{"compound": "OsBaTeO6", "space_group": "P312", "system": "neutral O monovacancy, periodic cell with 27 atoms", "method": "M11", "remark": "doubtful", "computed largest gap near EF [eV]": 5.682, "computed E_gap (HOMO-LUMO) [eV]": 5.682, "total magnetization of the cell [μB]": 4, "largest local magnetic moment (spin contribution) [μB]": 2.313}
{"compound": "Ag2BeGeO4", "space_group": "I-4", "system": "Pb replacing Ag (site 2 of 2), substituted fraction x = 1/8", "method": "DFT-PBEsol", "computed largest gap near EF [eV]": 1.026, "computed E_gap (HOMO-LUMO) [eV]": 0.000}
{"compound": "Ge2SnF8", "system": "neutral F monovacancy (site 1 of 3) in a sheet, periodic cell with 33 atoms", "method": "HISS", "remark": "doubtful", "computed largest gap near EF [eV]": 2.356}
{"compound": "cubic aluminum fluoride", "system": "Ga replacing Al, substituted fraction x = 1/16", "method": "DFT (LDA)", "computed largest gap near EF [eV]": 6.835, "computed E_gap (HOMO-LUMO) [eV]": 6.835, "observed": "undoped AlF3 (R-3c): band gap 11.0 eV (approximate value)"}
{"compound": "CuSiO3 (copper metasilicate)", "space_group": "Pmma", "system": "Ti replacing Cu, substituted fraction x = 1/6", "method": "r²SCAN+rVV10", "remark": "not the ground state; doubtful: the moment doesn't fit the electron count, so bands are partly filled on this k-mesh", "computed largest gap near EF [eV]": 1.246, "computed E_gap (HOMO-LUMO) [eV]": 0.000, "observed": "undoped CuSiO3 (dehydrated dioptase, R-3): band gap 3.52 eV (powder, 300 K, UV-VIS reflectance)"}
{"compound": "orthorhombic silicon diarsenide", "space_group": "Pbam", "system": "Al replacing Si (site 1 of 2), substituted fraction x = 1/16", "method": "HSE06+D3(BJ)", "computed largest gap near EF [eV]": 0.862, "computed E_gap (HOMO-LUMO) [eV]": 0.000}
{"compound": "InClBr2", "space_group": "C2", "system": "neutral Br antisite on the Cl site, periodic cell with 32 atoms", "method": "RS-DDH", "computed largest gap near EF [eV]": 4.790, "computed E_gap (HOMO-LUMO) [eV]": 4.790}
{"compound": "LaNbO4", "space_group": "I41/a", "system": "Ga substituting for Nb, 1 in 8", "method": "DFT-HSE06", "remark": "doubtful: the run may have ended in a false, metastable or unconverged electronic or spin state", "computed largest gap near EF [eV]": 4.336, "computed E_gap (HOMO-LUMO) [eV]": 0.000, "observed": "LaNbO4 (C2/c): optical gap 4.35 eV (from a fit that allows for excitons, at an unstated temperature, by diffuse reflectance, on a powder)"}